Simulation summary

compound	symmetry	system	theory	remark	formation energy per atom [eV atom⁻¹]	measured
ordered BaTi0.5Hf0.5O3	Fm-3m	-	PBEsol	-	-3.39	-
CoPt2Si6	Immm	-	SevenNet-l3i5 (machine-learned potential)	-	-0.47	-
ordered Hf0.5Zr0.5PtSe4	-	two-dimensional structure	PET-OMat-S (machine-learned potential)	-	-0.81	-
ordered Ga0.5Al0.5As0.5Sb0.5	R3m	-	SevenNet-0 (machine-learned potential)	-	-0.26	-
Y2Ni2Ge	Immm	-	r2SCAN	-	-0.64	-
GeTiO4	P312	-	r2SCAN	-	-2.48	-
ordered In0.5Ga0.5Se0.5Te0.5	Cm	-	optB86b-vdW	doubtful: it includes the strain energy of another functional's geometry	-0.37	-
Pt2SSeTe2	Pm	-	PBE+D3(BJ)	-	-0.39	-
AuCu2Sn3	Cm	-	PBE	-	-0.07	-
BN	Fmm2	-	LDA	doubtful: it includes the strain energy of another functional's geometry	-1.50	BN (phase not stated): formation enthalpy = -254.1 kJ/mol (298 K)
B2NP	P3m1	-	PBEsol	-	-0.32	-
In2NCl	Pmn2_1	two-dimensional structure, 1 layer	PBE+D3(BJ)	-	-0.06	-
GaAsP2	Cm	two-dimensional structure, 1 layer	PET-OMat-S+D3(BJ) (machine-learned potential)	-	0.13	-
PbSiO4	Pmn21	-	r2SCAN+D3(BJ)	doubtful: it includes the strain energy of another functional's geometry	-1.73	-
Pb2TeSe	Cm	-	revTPSS	-	-0.43	-
ordered Al0.5In0.5P0.5Sb0.5	Cm	-	PBE+D3(BJ)	doubtful: it includes the strain energy of another functional's geometry	-0.17	-
K2PdAs2	Cmcm	-	PBEsol	-	-0.49	-
ordered ZrSnS2Te0.5Se1.5	-	two-dimensional structure	MACE-MPA-0 (machine-learned potential)	-	-0.82	-
lautite (CuAsS)	Pnma	-	PBEsol	-	-0.19	formation enthalpy = -64.11 kJ/mol (298 K, EMF with Cu+ solid electrolyte)
Ba2H3NO6	P-62m	-	PBE+D3	-	-1.69	-
TaWS4	P-6m2	-	PBE+D3(BJ)	-	-1.04	-
ordered Ge0.5Si0.5O2	Cmmm	-	MACE-MPA-0+D3(BJ) (machine-learned potential)	-	-2.38	-
InSb3Se3Te3	Pm	two-dimensional structure, 1 layer	PBE+D3(BJ)	-	-0.15	-
Li3PSe4	I-42m	-	PBE	-	-0.77	-